Calculations on Na2LiNb3O6 (space group Cm) with PBEsol (remark: doubtful) yield a mean electron mass of 1.14 electron masses. Calculations on Pt6MgAl (space group Fm-3m) with PET-OMat-S (machine-learned potential) yield a bulk modulus of 187 GPa. Calculations on Pt1 Rh2 Ti3 (space group P4/mmm) with PBEsol yield a volume of 15 Å³ per atom. With HSE06, we obtain for ZnCdO2 (space group P4/mmm) a computed band gap of 0.9 eV. Calculations on Co1 Cu1 Er1 (space group Imma) with PBEsol+DMFT yield a largest lasting moment of a d shell in the paramagnet of 0.343 μB, a largest instantaneous moment of a d shell of 1.468 μB and a mass enhancement of the quasiparticles of 1.460. Calculations on Hf1 Mg1 O4 Zn1 (space group Cm) with PBEsol yield a hole mass (harmonic mean over directions) of 1.065 m_e, a shear modulus (Hill average) of 53.91 GPa, a Young's modulus (Hill average) of 143.9 GPa, a highest zone-centre vibration of the computed cell of 719.4 cm⁻¹, an energy of mixing from Zn2HfO4 and Mg2HfO4 in the C2/m structure of 3.542 meV/atom and a Poisson's ratio (Hill average) of 0.335. Calculations on rock salt lanthanum monoxide (space group Fm-3m) (under biaxial strain of +3% in the (001) plane, other dimensions fixed) with r2SCAN yield a density of states within about 0.2 eV of the Fermi level of 0.540 states/eV per atom, a mean Fermi velocity of 6.685 10⁵ m/s, a Drude plasma energy (mean over directions) of 6.362 eV, a Drude plasma energy (in the basal plane) of 6.324 eV, a Drude plasma energy (along c) of 6.438 eV and a resistivity times mean free path, ρλ (mean over directions) of 9.094 10⁻¹⁶ Ω m². With LDA, we obtain for Mo3 S7 Se1 Sn1 (space group P3m1) a density of states within about 0.4 eV of the Fermi level of 0.098 states/eV per atom. Calculations on Br1 Cl2 I1 (space group P-1) (under 2 GPa) with r2SCAN+D4 yield a volume of 28 Å³ per atom. With HSE06, we obtain for As1 Cd2 Ge2 P3 (space group C2) (under uniaxial strain of +1% in the [100] direction) a lattice constant a of 12.49 Å, a lattice constant b of 5.771 Å, a lattice constant c of 5.829 Å, a density of 4.801 g/cm³, a mean distance to the nearest neighbour of 2.410 Å and a shortest distance from As to its first shell of neighbours of 2.430 Å. With PET-MAD-S 1.6 (machine-learned potential), we obtain for Cd3 Se3 Te1 Zn1 (space group P3m1) a bulk modulus of 47 GPa. With MACE-MPA-0 (machine-learned potential), we obtain for Au1 Ba1 Ge2 In1 (space group I4mm) a volume of 25 Å³ per atom. With HSE06, we obtain for rubidium tetrabromopalladate (space group I4/mmm) a computed smallest direct gap of 2.885 eV. Calculations on Cu1 Ga2 Li1 S2 Se2 (space group C2) ((010) biaxial strain, ε = -2.4%) with PET-OMat-S+D3(BJ) (machine-learned potential) yield an energy relative to the unstrained cell of 5.464 meV/atom and a mean in-plane stress, positive in tension of -1.807 GPa. With PBEsol, we obtain for Ag3 Cs2 F6 Li1 (space group C2) a mean electron mass of 0.50 electron masses. With r2SCAN, we obtain for tetragonal double perovskite Sr2CaWO6 a computed band gap of 3.5 eV. In the lab, Sr2CaWO6 (P21/c) shows a band gap of 3.6 eV (powder, diffuse reflectance). Calculations on Ga2AlAsSb2 (space group P3m1) (+0.75% uniaxial strain along [0001]) with PBEsol (remark: without LO-TO splitting) yield a top optical phonon of 323 cm⁻¹. With RPA@r2SCAN, we obtain for Ag2 La1 Li1 (space group R-3m) an energy of formation of -0.2 eV per atom. Calculations on Cs2 K2 P2 Zn1 (space group R-3m) with SOGGA yield an energy of formation of -0.3 eV per atom. Calculations on Si1 Y1 Zn1 (space group I4_1md) (in the LaZnSi lattice) with N12 yield a density of states within about 0.2 eV of the Fermi level of 0.437 states/eV per atom. With r2SCAN, we obtain for Ba2 Se6 Sn1 Ti1 (space group Fm-3m) a lowest optical phonon at the zone centre (negative if imaginary) of -91.00 cm⁻¹. With PBEsol, we obtain for nickel disilicide (space group Fm-3m) ((110) biaxial strain, ε = -0.75%) a volume of 13 Å³ per atom. As measured, unstrained NiSi2 (Fm-3m) has a volume of 13.17 Å³/atom (diffraction). With PBEsol, we obtain for Ag5 Ca1 Si1 (space group P4/mmm) a bulk modulus of 80 GPa. Calculations on Al1 Sr5 (space group R32) (in the Sr5Mg lattice) with PBEsol (remark: doubtful: the average over energy may be far from the value at the Fermi level itself, and can even change the other way) yield a density of states within about 0.2 eV of the Fermi level of 1.292 states/eV per atom. Calculations on C5 Si4 Ti1 (space group I-4) with r2SCAN yield a computed band gap of 2.2 eV. With r2SCAN+rVV10, we obtain for indium(III) sulfide (space group R-3m) a density of 4.828 g/cm³, a mean distance to the nearest neighbour of 2.574 Å, a lattice constant a of 3.800 Å, a lattice constant c of 26.88 Å and a mean distance from the In site to its 6 nearest neighbours of 2.668 Å. Experiment gives In2S3 (I41/amd) a density of 4.63 g/cm³. Calculations on Hg5 Se2 Te4 Zn1 (space group P3m1) with PBEsol yield an energy of formation of -0.2 eV per atom. Calculations on Ge1 Mg1 O8 P2 (space group C2/m) (under uniaxial strain of +2% in the [001] direction) with HSE06 yield a computed smallest direct gap of 5.683 eV. Calculations on Cd2 Cs2 Na2 Se1 Te3 (space group C2) with r2SCAN (remark: without LO-TO splitting) yield a top optical phonon of 227 cm⁻¹. Calculations on germanium carbide (space group Imm2) with PET-MAD-S 1.6 (machine-learned potential) yield a volume of 12 Å³ per atom. Calculations on 3R-silver gallium oxide with PBEsol yield a volume of 12 Å³ per atom. Experiment gives AgGaO2 (Pna21) a volume of 13.59 Å³/atom (293 K, diffraction). With PBEsol, we obtain for In2 Nb1 (space group P4/mmm) (remark: without LO-TO splitting) a top optical phonon of 196 cm⁻¹.